DFT results

Q: What does r²SCAN+rVV10 give for Sn substituting for Co in L12 TaCo3 (Pm-3m) (1 in 24)?
A: The density of states within about 0.4 eV of the Fermi level is 0.739 states/eV per atom.

Task: estimate the OFR2 result for a neutral Al-on-Cu antisite (13-fold site) in AgAl4Cu2Ir (No. 156) (32-atom cell, chemical potentials of the pure elements) (remark: doubtful: it includes the strain energy of another functional's geometry).
Answer: formation energy 0.31 eV

Task: estimate the HSE06 result for an O-for-N substitution (site 3 of 6) in Al2B3N6Sc (No. 8) (x_O = 5.56%).
Answer: theoretical widest gap near the Fermi level 1.845 eV, theoretical gap between filled and empty levels 1.506 eV, net spin moment of the cell 1 μB and largest spin moment on one atom 0.216 μB

Q: What does PET-OMat-S (machine-learned potential) give for the NbPRu(001) surface (No. 62) (3.6 Å thick layer)?
A: The surface energy is 2.26 J/m2.

Q: What does PBEsol give for the ordered W0.5Mo0.5(010) surface (No. 38) (6.7 Å thick layer)?
A: The work function is 4.87 eV.

Task: estimate the PBEsol result for the neutral H interstitial in NiO4Ta (No. 109) (36-site supercell).
Answer: largest shift of a host atom 0.246 Å

Task: estimate the PBEsol result for BiC2GeTi4 (No. 187).
Answer: formation energy -0.74 eV/atom

Q: What does HSEsol give for the Ga2InP2Sb(100) surface (No. 44) (8.1 Å thick layer) (remark: doubtful: it includes the strain energy of another functional's geometry)?
A: The surface energy is 0.61 J/m2.

Task: estimate the BEEF-vdW result for N4PbSi3Ti8 (No. 166).
Answer: density of states within about 0.4 eV of the Fermi level 0.732 states/eV per atom

Task: estimate the EAM (force field) result for PdTiZr (No. 123) (remark: doubtful: it relaxed to a cell whose proportions differ from the given one's by over 8%).
Answer: lowest optical phonon at the zone centre (negative if imaginary) 90.72 cm⁻¹

Q: What does r²SCAN give for Ag8Al3Ga (Cm)?
A: The volume is 16.6 Å³/atom.

Task: estimate the HSE06 result for a Cl-for-O substitution (site 2 of 2) in a sheet of Br2CoO3Sb2 (1 in every 12 substituted) (remark: not the ground state).
Answer: theoretical widest gap near the Fermi level 2.862 eV, theoretical gap between filled and empty levels 0.142 eV, net spin moment of the cell 11 μB and largest spin moment on one atom 2.634 μB

Q: What does SevenNet-l3i5+D3(BJ) (machine-learned potential) give for the ordered InP0.6As0.4(100) surface (No. 5) (18.8 Å thick layer)?
A: The surface energy is 0.89 J/m2.

Task: estimate the PBEsol result for the diiron silicide(10-10) surface (No. 189) (11.1 Å thick layer).
Answer: surface energy 2.65 J/m2

Q: What does PET-OMat-S (machine-learned potential) give for AlIrMgRh (No. 216)?
A: The longitudinal speed of sound in a polycrystal is 5.415 km/s, the transverse speed of sound in a polycrystal is 3.059 km/s and the elastic Debye temperature is 418.2 K.

Q: What does r²SCAN+rVV10 give for Ag3CsSe2 (No. 12)?
A: The volume is 25.6 Å³/atom.
Experiment gives Ag3CsSe2 (C2/m) a volume of 26.02 Å³/atom (diffraction).

Q: What does r²SCAN give for AgBiSn (No. 166)?
A: The density of states within about 0.2 eV of the Fermi level is 0.268 states/eV per atom.

Q: What does HSE06 give for a Zr-for-Sc substitution in ordered Sc0.25In0.5Ga0.25N (No. 8) (1 in every 4 substituted)?
A: The theoretical widest gap near the Fermi level is 1.926 eV and the theoretical gap between filled and empty levels is 0.000 eV.

Task: estimate the PBEsol result for Cd3S2Se4Zn3 (No. 6).
Answer: electron effective mass 0.09 m_e

Task: estimate the HSE06 result for a thin (101)-oriented layer of AuIrSn4 (approx. thickness: 11 Å, orientation: {111} (parent cubic basis)).
Answer: theoretical band gap 0.00 eV

Task: estimate the MGGAC result for Mo4Ti (No. 166).
Answer: density of states within about 0.2 eV of the Fermi level 0.504 states/eV per atom

Q: What does r²SCAN give for a neutral As-site vacancy in a sheet of As2Ge2Sr (35-site supercell) (remark: doubtful)?
A: The work function is 4.46 eV.

Q: What does r²SCAN give for a Ta-for-Sc substitution (site 1 of 5) in Al3Sc12Ti (No. 123) (1 in every 24 substituted)?
A: The lattice constant a is 4.414 Å, the lattice constant c is 17.79 Å, the mean distance from the doped site to its 12 nearest neighbours is 3.085 Å and the change in volume per atom is -1.361 %.

Task: estimate the r²SCAN result for Al15Cu8NiO32 (No. 166).
Answer: density of states within about 0.4 eV of the Fermi level 0.247 states/eV per atom, spin polarisation near the Fermi level -97.68 % and largest spin moment on one atom 0.683 μB